| formula | symmetry | system | method | remark | result | lab value |
|---|---|---|---|---|---|---|
| RbPbIrH$_6$ | F-43m, #216 | - | LC-ωPBE | - | calculated band gap 7.86 eV | - |
| Na$_2$CdSnCl$_6$ | R3, #146 | - | HSE06 | - | volume 26.7 Å³/atom | - |
| Y$_3$RuNi$_2$ | P4/mmm, #123 | - | r2SCAN+rVV10 | - | formation energy -0.35 eV/atom | - |
| strontium indium oxide (SrIn$_2$O$_4$) | Pnma, #62 | under biaxial strain of +1.6% in the (001) plane, other dimensions fixed | PBE0 | - | calculated smallest direct gap 4.034 eV | unstrained SrIn2O4 (tunnel structure, Pnma): band gap 3.6 eV |
| YPdAs | F-43m, #216 | - | PBEsol | - | elastic constant C44 46.46 GPa; Poisson's ratio (Hill average) 0.332; longitudinal speed of sound in a polycrystal 4.712 km/s; transverse speed of sound in a polycrystal 2.362 km/s; elastic Debye temperature 286.9 K | - |
| ordered AgBr$_{0.2}$I$_{0.8}$ | I4/mmm, #139 | - | GFN1-xTB (tight binding) | - | calculated band gap 1.61 eV | - |
| LaAl$_2$Si$_2$ | P-3m1, #164 | - | r2SCAN | without LO-TO splitting | highest zone-center phonon 367 cm-1 | - |
| 6H-cadmium(II) iodide | P3m1, #156 | - | r2SCAN+D3(BJ) | - | volume 36.2 Å³/atom | CdI2 (R-3m): volume 35.47 Å³/atom (diffraction) |